DFT results

As measured, SiC (F-43m) has an electron mass of 0.31 m_e (zincblende).
Q: What does SCAN give for 3C-SiC (F-43m)?
A: The m_e* is 0.29 m0.

Task: estimate the vdW-DF-C09 result for ordered In₀.₅Ga₀.₅N (#46) (remark: doubtful: it includes the strain energy of another functional's geometry).
Answer: configurational energy (R3m ordering taken as zero) -13.45 meV per atom

Experiment gives unstrained PbSe (Fm-3m) a band gap of 0.27 eV (powder, diffuse reflectance).
Task: estimate the WC result for clausthalite (lead(II) selenide) (-3% axial strain in the [111] direction).
Answer: calculated VBM–CBM gap 0.00 eV

Q: What does DFT (LDA) give for HfPtS₄ (#10)?
A: The ΔH_f is -1.03 eV per atom.

As measured, GaP (F-43m) has a highest zone-centre phonon of 365 cm⁻¹ (zincblende, quoted experimental phonon frequency).
Q: What does DFT-PBE give for cubic gallium(III) phosphide (remark: without LO-TO splitting)?
A: The highest phonon wavenumber at q = 0 (without LO–TO splitting) is 343 cm⁻¹.

In experiments on Cu (Fm-3m), the shear modulus is 46 GPa (298 K, annealed), the Young's modulus is 130 GPa (fcc), the C11 is 170 GPa (single crystal, 300 K, ultrasonic pulse-echo) and the C12 is 121 GPa (single crystal, 300 K).
Q: What does DFT-PBEsol give for fcc copper?
A: The DOS within ~0.2 eV of E_F is 0.296 states/eV per atom, the average Fermi velocity is 10.99 10⁵ m/s, the VRH shear modulus G is 58.84 GPa, the VRH Young's modulus is 157.8 GPa, the elastic constant C11 is 205.7 GPa and the elastic constant C12 is 145.7 GPa.

In the lab, SrNbO3 (Pnma) shows a volume of 13.07 Å³/atom (diffraction).
Task: estimate the DFT-PBEsol result for cubic perovskite SrNbO₃.
Answer: mean atomic volume 13.1 Å³ per atom

Q: What does DFT-PBE give for hexagonal cadmium(II) sulfide ((0001) in-plane biaxial strain of -1.5%)?
A: The wavenumber of the lowest-lying optical phonon at the Brillouin zone centre (negative if imaginary) is 42.62 cm⁻¹.

Q: What does DFT-PBE give for L10 NiZn (#123) ((001) in-plane biaxial strain of +3%, no out-of-plane cell relaxation)?
A: The average nearest-neighbor distance is 2.571 Å, the minimum first-shell distance around Ni is 2.571 Å and the longest Ni bond length in the first coordination shell is 2.792 Å.

Q: What does DFT-PBEsol give for Ge₂Bi₂SeTe₄ (#8)?
A: The mean atomic volume is 30.4 Å³ per atom.

Task: estimate the PET-OMat-S+D3(BJ) (machine-learned potential) result for pyrochlore cadmium pyrotantalate ([001]–[110] shear strain: +4.5%).
Answer: strain energy E_s 7.665 meV per atom and shearing stress 4.191 GPa

Task: estimate the DFT-HSE06 result for PbCdSe2 (P3m1).
Answer: calculated minimum direct band gap 2.309 eV

Q: What does DFT-PBEsol give for Si₂GeO₆ (#21) ((010) in-plane biaxial strain of -2%)?
A: The strain energy E_s is 6.578 meV per atom and the avg. in-plane stress (+ = tension) is -3.512 GPa.

Q: What does HSE06@PBE give for calcite lutetium borate ((0001) in-plane biaxial strain of +2%)?
A: The calculated minimum direct band gap is 7.254 eV.

Task: estimate the DFT-PBEsol result for SiC7 (P-43m) (+0.8% biaxial strain in the (001) plane) (remark: without LO-TO splitting).
Answer: highest phonon wavenumber at q = 0 (without LO–TO splitting) 1208 cm⁻¹

Task: estimate the DFT-PBEsol result for Hf2SnGeO8 (Immm).
Answer: harmonic average of the effective mass of holes over crystal directions 1.640 m0, VRH shear modulus G 101.6 GPa, VRH Young's modulus 263.3 GPa, polycrystalline Poisson's ratio ν (Hill average) 0.296 and polycrystalline P-wave velocity 6.590 km s⁻¹

Task: estimate the DFT-PBEsol result for an isolated sheet of WSSe (+2% equibiaxial in-plane strain).
Answer: calculated VBM–CBM gap 1.47 eV

Task: estimate the HSE06@PBE result for an isolated sheet of Ga₆TeSe₂S₃ (uniaxial strain of +0.8% parallel to the shortest primitive vector) (remark: doubtful).
Answer: ionization potential (IP) 6.50 eV

Q: What does DFT-PBE give for tantalum tetratelluride (#124) ((001) in-plane biaxial strain of -2.4%) (remark: doubtful)?
A: The strain energy E_s is 11.01 meV per atom.

Task: estimate the DFT-PBE result for hafnium orthosilicate (#119) (remark: doubtful).
Answer: m_e* 1.13 m0

Q: What does HSEsol give for Ba₃ZrTi₂O₉ (#25) ((001) in-plane biaxial strain of +3.6%)?
A: The calculated minimum direct band gap is 3.644 eV.

Q: What does DFT-r2SCAN give for Sn₂Si₄C₃Ge₃ (#156)?
A: The DOS within ~0.4 eV of E_F is 0.079 states/eV per atom.

Q: What does DFT-PBEsol give for NaCl-type tin monophosphide?
A: The ΔH_f is -0.08 eV per atom.

Q: What does DFT-PBEsol give for SrSn₂Si₂ (#164)?
A: The DOS within ~0.2 eV of E_F is 0.262 states/eV per atom, the direction-averaged Drude plasma frequency is 4.039 eV, the ρ × λ (directional average) is 25.72 10⁻¹⁶ Ω m² and the basal-plane ρλ is 20.02 10⁻¹⁶ Ω m².

Task: estimate the PBE+D3(BJ) result for aluminum thiophosphate (#112) ((001) in-plane biaxial strain of +0.8%).
Answer: calculated VBM–CBM gap 2.43 eV

Task: estimate the PET-OMat-S (machine-learned potential) result for K₄NiPdAs₄ (#12).
Answer: ΔH_f -0.44 eV per atom

Q: What does DFT-PBE give for CuCa₂GaSe₄ (#121)?
A: The density ρ is 3.819 g/cm³, the average nearest-neighbor distance is 2.571 Å, the unit-cell edge length a is 6.055 Å, the c-axis lattice parameter is 12.55 Å and the mean bond length between the Ca site and its 4 nearest neighbours is 2.823 Å.

Task: estimate the DFT-PBE result for La2ScTiO6 (I4/m).
Answer: mean atomic volume 12.9 Å³ per atom

Task: estimate the DFT-r2SCAN result for InGa₂SbBi₂ (#156) ((0001) in-plane biaxial strain of +1.5%).
Answer: strain perpendicular to the (0001) plane -0.855 %

As measured, Ba2SnO4 (I4/mmm) has a density of 6.4 g/cm³ (nanostructure, experimental, nanocrystalline powder, hydrostatic in toluene). As measured, unstrained Ba2SnO4 (I4/mmm) has a = 4.13, c = 13.27 Å.
Q: What does DFT-PBEsol give for Ruddlesden-Popper Ba2SnO4 (I4/mmm) (-1.5% biaxial strain in the (001) plane)?
A: The unit-cell edge length a is 4.101 Å, the c-axis lattice parameter is 13.41 Å, the density ρ is 6.734 g/cm³, the average nearest-neighbor distance is 2.233 Å, the minimum first-shell distance around O is 2.050 Å and the longest O bond length in the first coordination shell is 2.090 Å.

When VO2 (P21/c) is measured, the band gap is 0.6 eV.
Q: What does LDA+U give for rutile VO2 (P42/mnm) (spins alternating (110) planes)?
A: The calculated VBM–CBM gap is 0.87 eV.

Q: What does r2SCAN+rVV10 give for KBiHf₂O₆ (#121) (remark: doubtful)?
A: The harmonic average of the effective mass of holes over crystal directions is 2.406 m0.